Computed values

Calculations on CoTiB [#189] (nonmagnetic calculation) with r²SCAN yield a calculated band gap of 0.00 eV.

With r²SCAN, we obtain for MnFeB6 [Cm] a calculated band gap of 0.00 eV.

With r²SCAN+rVV10, we obtain for Mg$_{12}$LuLiSe$_{13}$S [#156] a calculated band gap of 0.42 eV.

Calculations on Be$_{2}$PoTe [#122] with HSE06 yield a calculated band gap of 2.34 eV.

With HSE06, we obtain for Al$_{4}$MgCaC$_{4}$ [#10] a calculated band gap of 2.03 eV.

Calculations on Zn$_{7}$(CN$_{2}$)$_{6}$(OH)F [#8] with DD-r²SCANH with spin-orbit coupling yield a calculated band gap of 5.39 eV.

Calculations on Zn$_{6}$GeO$_{8}$ [#111] with HSE06 yield a calculated band gap of 3.02 eV.

With HSE06, we obtain for Al$_{2}$Fe$_{3}$Si$_{3}$ [#118] a calculated band gap of 0.80 eV. Experimentally, Al2Fe3Si3 (P-1) has a band gap of 0.18 eV (polycrystal, Arrhenius plot of resistivity).